Computed values

At the RPBE level, rock-salt EuO shows a spin contribution to the Eu magnetic moment of 6.63 μ_B. When it is measured, the ordered moment is 6.9 μB (rock salt, for Eu).
According to optB86b-vdW, zinc-blende ZnSe [F-43m] has a lattice parameter a of 5.691 Å. When it is measured, a = 5.67 Å (zincblende, 300 K).
At the SCAN level, KPb₂Cl₅ [P2₁/c] (remark: it relaxed far from the starting structure) shows an elastic stiffness constant C33 of 46.6 GPa, an elastic stiffness constant C44 of 13.6 GPa and an elastic stiffness constant C66 of 14.1 GPa.
According to vdW-DF2, NaCl-type LaSb has a lattice parameter a of 6.726 Å. When it is measured, a = 6.501 Å.
At the revTPSS level, ZrSiS [P4/nmm] shows a volume per atom of 17 A^3/atom. Experimentally, it has a volume of 16.86 Å³/atom (diffraction).
At the vdW-DF2 level, TiOCl [Pmmn] shows a volume per atom of 18 A^3/atom. Measurements on TiOCl (Pmmn) find a volume of 17.14 Å³/atom (diffraction).
At the PBE+D3 level, anti-CdI2-type Ta₂C shows a volume per atom of 14 A^3/atom. In experiments on it, the volume is 13.77 Å³/atom (293 K, diffraction).
According to revPBE+D3, AsI₃ [R3̄] (remark: it relaxed far from the starting structure) has a volume per atom of 35 A^3/atom. In the lab, it shows a volume of 40.19 Å³/atom (diffraction).
At the PBE level, rock-salt PbSe [Fm3̄m] shows an elastic stiffness constant C33 of 116 GPa, an elastic stiffness constant C44 of 17.3 GPa and an elastic stiffness constant C66 of 17.3 GPa. As measured, it has a C44 of 16 GPa (cubic).
At the an optimally tuned hybrid with spin-orbit coupling level, Sr₂Bi₂O₅ [Pnma] (with r2SCAN cell and atomic positions) shows a calculated electronic band gap of 3.8 eV.
At the HSE06, corrected for spin-orbit coupling level, Hf3Si2 [P4/mbm] shows a formation energy of -0.9 eV atom⁻¹.
According to revPBE+D3, NaOsO₃ [Pnma] has a lattice parameter a of 5.390 Å, a cell parameter along the b axis of 7.586 Å and a lattice parameter c of 5.335 Å. Experiment gives it a = 5.384, b = 7.58, c = 5.328 Å (synchrotron powder XRD, on the paper's own axes).
At the OFR2 level, α-Sn (remark: without LO-TO splitting) shows a top zone-centre optical mode of 186 cm^-1. Experimentally, Sn (alpha-Sn, diamond structure, Fd-3m) has a highest zone-centre phonon of 197 cm⁻¹ (film, Raman spectroscopy).
At the HSE06 level, NaVSi₂O₆ pyroxene shows an incompressibility of 121 GPa. In the lab, NaVSi2O6 (C2/c) shows a bulk modulus of 114.7 GPa (single crystal, single-crystal XRD in diamond-anvil cell to 11 GPa).
At the r²SCANh level, K₃CdB₅O₁₀ [P2₁/c] (with r2SCAN cell and atomic positions) shows a calculated electronic band gap of 5.4 eV.
According to r²SCAN0, Na₂MnGe₂Se₆ [I4/mcm] has a calculated electronic band gap of 3.6 eV. In experiments on it, the optical gap is 1.93 eV (an indirect gap, at an unstated temperature, by UV-vis-NIR spectroscopy).
At the an optimally tuned hybrid with spin-orbit coupling level, rhombohedral SbI₃ [R3̄] (cell and ions relaxed in r2SCAN+rVV10) shows a calculated minimum vertical gap between the valence and conduction bands of 2.65 eV. Measurements on it find a band gap of 2.3 eV.
At the B3LYP level, LiNiPO₄ [Pnma] (remark: in its own antiferromagnetic order) shows a magnetization M of 0.0 μB per atom.
At the r²SCAN+rVV10 level, CrP₄ [C2/c] shows a spin contribution to the Cr magnetic moment of 1.42 μ_B.
According to revPBE+D3, orthorhombic GeS2 [Fdd2] has a formation energy of -0.3 eV atom⁻¹. When GeS2 (P21/c) is measured, the formation enthalpy is -125 kJ/mol, or -0.431 eV per atom (at 298 K, by fluorine bomb calorimetry).
At the r²SCANh level, LuIr2 [Fd-3m] shows a lattice parameter a of 7.451 Å. When LuIr2 (Fd-3m) is measured, a = 7.453 Å (diffraction).
According to rev-vdW-DF2, Cs2HgCl4 [Pnma] has an elastic stiffness constant C33 of 13.9 GPa, an elastic stiffness constant C44 of 1.0 GPa and an elastic stiffness constant C66 of 2.5 GPa.
According to r²SCAN+D3, LaOs2 [P63/mmc] has a volume per atom of 19 A^3/atom. When LaOs2 (Fd-3m) is measured, the volume is 19.29 Å³/atom (diffraction).
According to RPBE, Sm₄GaSbS₉ [Aea2] has a formation energy of -1.5 eV atom⁻¹.
At the r2SCAN level, L12-ordered Fe₃Pt shows a magnetization M of 2.3 μB per atom. In the lab, it shows a saturation moment per atom of 2.2 μB (Cu3Au (L1_2) type, ordered, extrapolated to 0 K, magnetization).
According to LAK, Ag₂PdO₂ [Immm] (with r2SCAN cell and atomic positions) has a calculated minimum vertical gap between the valence and conduction bands of 1.36 eV.
According to HSE06+D3, CuSiO₃·H₂O dioptase has a calculated electronic band gap of 4.4 eV. As measured, CuSiO3·H2O (R-3) has a band gap of 3.8 eV (rhombohedral dioptase, hexahydrate, powder, 300 K, UV-VIS reflectance).
At the r²SCAN+U level, monoclinic WO2 [P21/c] shows a volume per atom of 11 A^3/atom. In the lab, it shows a volume of 11.09 Å³/atom (diffraction).
According to RPA, brannerite-type MgV₂O₆ [C2/m] (with r2SCAN cell and atomic positions) has a formation energy of -2.5 eV atom⁻¹. When it is measured, the formation enthalpy is -2200 kJ/mol (298 K, Kubaschewski's thermochemical tables).
At the revPBE level, cubic BaF₂ [Fm3̄m] shows a transverse optical phonon frequency at the Γ point of 146 cm^-1. In experiments on BaF2 (Fm-3m), the zone-centre TO phonon is 184 cm⁻¹ (fluorite, F1u mode, infrared).
According to MS2, U₃Si [I4/mcm] has a volume per atom of 18 A^3/atom. Experiment gives U3Si (I4/mcm) a volume of 19.77 Å³/atom (diffraction).
At the vdW-DF2 level, wurtzite-stannite Cu₂CdGeS₄ shows a volume per atom of 22 A^3/atom. When Cu2CdGeS4 (Pmn21) is measured, the volume is 19.85 Å³/atom (diffraction).